Formula; Space group; Method; Mean atomic volume [Å³ per atom]; experimental value
VTiZrSe₆; Cm; r²SCAN+D3(BJ)-ATM; 23; -
Zr₂SrBaO₆; I4̄2m; rigid-ion Morse (force field); 15; -
CuRuSr₂O₆; I4/m; GGA-PBEsol; 12; -
Sn₄PdNi₂; P1; GGA-PBEsol; 18; -
InLaO; P4/nmm; GGA-PBEsol; 23; -
Li2BaAsP; Fmm2; LDA; 20; -
Ta₆Ti₃ZrSi₈; P1; GGA-PBEsol; 16; -
SrBaSi₄; P2/m; LDA; 23; -
Zr3Hf2TiGe2P; Amm2; PET-OMAD-S (machine-learned potential); 18; -
HfNb2WC4; Cm; vdW-DF-cx; 11; -
Ir₆Sc₂B; Fm3̄m; PET-OMat-S (machine-learned potential); 15; -
Sn₂Si₄GeC; Pm; N12; 20; -
CuK₂BrCl₆; I4/mmm; GGA-PBEsol; 27; -
niobium; Fd3̄m; MACE-MPA-0 (machine-learned potential); 19; Nb (Im-3m): volume 18.56 Å³/atom (diffraction)
CaBi2O4; C2/m; GGA-PBEsol; 17; -
SnAuSb; Pbca; r²SCAN; 25; -
YAlCO; R-3m; MACE-MPA-0 (machine-learned potential); 14; -
VGaMgS₃Se; Cm; r²SCAN; 23; -
Ce3In2; Immm; GGA-PBEsol; 27; -
MgS₂; Pa3̄; HSE; 19; -
Pb₂MgS₂Se; P3̄m1; SevenNet-l3i5 (machine-learned potential); 25; -
Cu₂Ge; P4/nmm; GGA-PBEsol; 13; -
CuInS2; Pna21; HSE; 22; CuInS2 (I-42d): volume 21.22 Å³/atom (diffraction)
zirconium titanate; P2₁; PET-OMat-S (machine-learned potential); 11; -